First-principles data

Mg2 N3 Ta1 (Cmc21, #36), (1 0 0)-oriented surface, film 15.2 angstroms in thickness by r2SCAN => calculated band gap 3.26 eV
CdZn4S5 (Imm2), (100) surface, 7.7 Å film by HSEsol => calculated band gap 3.26 eV [experiment: CdZn4S5 (alloy, F-43m): band gap = 3.25 eV (film, 190 nm, optical absorption)]
Co1 Fe1 Rh4 (Pmmm, #47), neutral Co on the Fe site, 48-atom supercell by r2SCAN => density of states within about 0.4 eV of the Fermi level 1.099 states/eV per atom, spin polarisation near the Fermi level -2.92 %, largest spin moment on one atom 3.232 μB
zinc-blende InP (F-43m), Be substituting for In, 1 in 16 by HSE06 => calculated widest gap near the Fermi level 1.538 eV, calculated gap between filled and empty levels 0.000 eV [experiment: undoped InP (cubic (-43m), F-43m): band gap = 1.35 eV]
Pd1 Ta1 (P4/nmm, #129) by r2SCAN => lattice constant a 3.287 Å, lattice constant c 6.066 Å, density 14.56 g/cm³, mean distance to the nearest neighbour 2.695 Å, shortest distance between two atoms 2.695 Å
As4 Ga3 In4 Sb3 (Cm, #8), neutral native As interstitial, 42-atom supercell, elemental reference states by PET-MAD-S 1.6+D3(BJ) (machine-learned potential) (remark: doubtful: the cell, or its vacuum, may be too small for this result) => formation energy 2.48 eV
Br1 Rh1 Te1 (C2/m, #12) by r²SCAN+D3(BJ)-ATM => calculated smallest direct gap 0.815 eV
Rh1 Sb1 Se4 (C2/m, #12), two-dimensional (2D) nanosheet, 4 layers thick by rVV10 => electron affinity 5.17 eV
W2MoVTe8 (P3m1), neutral Te vacancy (site 2 of 8), 36-atom cell by r²SCAN+rVV10 => net spin moment of the cell 5 μB, largest spin moment on one atom 1.983 μB
H2 Hf1 Se1 (R-3m, #166), two-dimensional (2D) nanosheet, 2 layers thick by r²SCAN+D3(BJ) => ionization potential 5.78 eV
Fe6SnSi (P4/mmm), Cu substituting for Fe (8-fold site), 1 in 24 by PBEsol => lattice constant a 3.963 Å, lattice constant c 5.991 Å, mean distance from the doped site to its 8 nearest neighbours 2.396 Å, change in volume per atom 0.158 %
Ag2 Ge1 S1 Te2 (Cmc21, #36) by r2SCAN => calculated band gap 0.22 eV
ordered BaSi1.25Ge0.75 (R3, #146) by PET-OMAD-S (machine-learned potential) => volume 25.7 Å³ per atom
In1 Mn8 Nb3 (P3m1, #156) by r2SCAN (remark: doubtful) => density of states within about 0.4 eV of the Fermi level 0.922 states/eV per atom, spin polarisation near the Fermi level 19.33 %, largest spin moment on one atom 2.342 μB
SnTe2 (tin ditelluride) (Pa-3, #205), (1 1 0)-oriented surface, film 10.6 angstroms in thickness by LDA (remark: doubtful: it includes the strain energy of another functional's geometry) => surface energy 0.28 J/m²
InAl3As4 (P3m1), (11-20) surface, 10.2 Å film by LDA => ionization potential 5.33 eV